Calculated properties

With PBE, we obtain for In2GaAsSb2 (Imm2, orthorhombic) (uniaxially strained by +2.25% along [010]) a lattice parameter a of 4.481 angstrom, a b-axis length of 13.80 angstrom, a unit cell dimension c of 6.261 angstrom, a density ρ of 5.300 g cm⁻³, a mean nearest-neighbour distance of 2.670 angstrom and a shortest Sb–X distance (X in the first shell) of 2.707 angstrom.
Calculations on zinc-blende gallium(III) arsenide (F-43m, cubic) with GFN1-xTB (tight binding) yield a VRH shear modulus G of 28.90 GPa, a Hill Young's modulus EH of 73.97 GPa, a stiffness matrix element C11 of 83.31 GPa, a stiffness matrix element C12 of 42.30 GPa, a stiffness matrix element C44 of 36.37 GPa and a Poisson's ratio (Voigt–Reuss–Hill average) of 0.280. Measurements on it find a shear modulus of 48.8 GPa (zincblende, isotropic polycrystal average), a Young's modulus of 120 GPa (zincblende), a C11 of 118.8 GPa (single crystal, 298 K, adiabatic), a C12 of 53.8 GPa (cubic, single crystal), a C44 of 59.6 GPa (zincblende) and a Poisson's ratio of 0.24.
Calculations on ordered In0.5Ga0.5Se (R3m, rhombohedral) with PET-MAD-S 1.6+D3(BJ) (machine-learned potential) yield a bulk modulus B of 32 GPa.
With PBEsol, we obtain for Cr2NbMoN4 (P3m1, trigonal) (+0.5% equibiaxial strain in (0001)) a calculated band gap Eg of 0.00 eV.
With r2SCAN+rVV10, we obtain for B2 CoFe a magnetic moment of 2.39 μB per atom. Experiment gives it a saturation moment per atom of 2.4 μB (nearly complete atomic order).
With PBEsol, we obtain for a freestanding sheet of SnS2 (tin(IV) sulfide) (in-plane strain: +0.75%, biaxial) a VBM depth below vacuum of 6.79 eV.
With LDA, we obtain for Hg3ZnSSe3 (R3m, rhombohedral) (remark: doubtful: it includes the strain energy of another functional's geometry) a ΔEf of -0.31 eV atom⁻¹.
With PBE, we obtain for β-trisilicon tetranitride (P = 4 GPa) a ΔV/V of -1.638 %.
With PBEsol, we obtain for Ti3Ta5C4 (P3m1, trigonal) (uniaxially strained by -0.5% along [0001]) a strain energy per atom of 0.452 meV per atom and a longitudinal stress in uniaxial tension (+) or compression (−) of -1.818 GPa.
With MACE-MPA-0 (machine-learned potential), we obtain for Sr2TiNbO6 (I4/m, tetragonal) (+3% equibiaxial strain in (001)) an atomic volume of 13.4 Å^3/atom.
With PBE, we obtain for VO2 (vanadium(IV) oxide) (Fm-3m, cubic) (P = 3 GPa) an electronic density of states near the Fermi level (within about 0.2 eV) of 0.677 states/eV per atom, a mean magnitude of the group velocity on the Fermi surface of 1.420 10⁵ m/s, a spin polarisation in the vicinity of the Fermi level of 100 %, a largest single-site spin moment (m_max) of 1.122 μ_B and an enthalpy difference ΔH vs. the anatase polymorph of 257.9 meV per atom.
With PW91, we obtain for diamond-cubic Ge (Fd-3m) an atomic volume of 23.9 Å^3/atom. Experimentally, it has a volume of 22.63 Å³/atom (298 K, diffraction).
With PBEsol, we obtain for Nb2Si4C3Ge3 (P3m1) an atomic volume of 16.3 Å^3/atom.
Calculations on Li5TaO5 (C2/m, monoclinic) (uniaxially strained by -0.8% along [100]) with rSCAN yield a calculated band gap Eg of 4.29 eV.
Calculations on Pd3Ge2 (P-6m2, hexagonal) with PBEsol yield a ΔEf of -0.34 eV atom⁻¹.
With LDA, we obtain for Mg2SnSiO6 (Cm, monoclinic) a CBM effective mass of 0.42 m₀.
Calculations on LiZr2S4 (C2/m, monoclinic) (-2.4% equibiaxial strain in (100)) with PBE yield a calculated band gap Eg of 0.00 eV.
With GFN1-xTB (tight binding), we obtain for SnSiGe2 (I-42d) (+3% biaxial strain in the (001) plane, other dimensions held) a strain energy per atom of 21.16 meV per atom and a mean in-plane stress (negative in compression) of 4.112 GPa.
With r²SCAN, we obtain for rock-salt LaN (Fm-3m) (+2% biaxial strain in the (001) plane) a strain energy per atom of 10.09 meV per atom and a mean in-plane stress (negative in compression) of 4.261 GPa.
With MACE-MPA-0 (machine-learned potential), we obtain for RbCl (Pm-3m) (-1.2% biaxial strain in the (110) plane) an atomic volume of 31.2 Å^3/atom. As measured, unstrained RbCl (Fm-3m) has a volume of 35.63 Å³/atom (diffraction).
Calculations on Ca2Ni4Ag3 (Cmcm, orthorhombic) with PBE yield a ΔEf of -0.01 eV atom⁻¹.
Calculations on Pb2ZrTiO6 (Cm) with MACE-MPA-0+D3(BJ) (machine-learned potential) (remark: without LO-TO splitting) yield a highest phonon wavenumber at q = 0 (without LO–TO splitting) of 710 1/cm.
Calculations on NiAl2 (Immm) (-0.8% biaxial strain in the (001) plane) with PBE yield a longest Ni bond length in the first coordination shell of 2.762 angstrom and a (001) out-of-plane strain of 0.869 %.
With PET-MAD-S 1.6 (machine-learned potential), we obtain for CdZnTe2 (R3m) a VRH shear modulus G of 18.48 GPa, a Hill Young's modulus EH of 48.31 GPa, an energy per atom referenced to the P3m1 structure of -6.70 meV per atom, a Poisson's ratio (Voigt–Reuss–Hill average) of 0.307, a longitudinal acoustic velocity (polycrystalline average) of 3.423 km s⁻¹ and a transverse acoustic velocity vT in polycrystalline form of 1.807 km s⁻¹.